At the MVS level, Mn₂CoAl₃ (P4/mmm) (remark: doubtful) shows a density of states within about 0.2 eV of the Fermi level of 0.506 states/eV per atom, a spin polarisation near the Fermi level of -21.57 % and a largest spin moment on one atom of 3.131 μB.
At the GGA-PBEsol level, GeNb3C3Sn (Amm2) shows a formation energy of 0.4 eV/atom.
According to GGA-PBEsol, In₃Sn (I4/mmm) has a lowest optical phonon at the zone centre (negative if imaginary) of 51.22 cm⁻¹.
At the HSE level, Ag₃Cu (P6₃/mmc) shows a formation energy of 0.1 eV/atom.
At the HSE12 level, rhombohedral Sb (+0.5% isotropic strain within the (112̄0) plane) shows a volume of 31 Å³/atom. In experiments on unstrained Sb (R-3m), the volume is 29.96 Å³/atom (4 K, diffraction).
At the GGA-PBEsol level, Mo4B2SnGe (P-6m2) shows a bulk modulus of 206 GPa.
According to r²SCAN, Ti₃HfC₂N₂ (Cmmm) (fixed Ti₃NbC₂N₂ cell) has a density of states within about 0.2 eV of the Fermi level of 0.303 states/eV per atom.
At the DFT-LDA level, NbPt₃ (Pm3̄m) shows a formation energy of -0.5 eV/atom.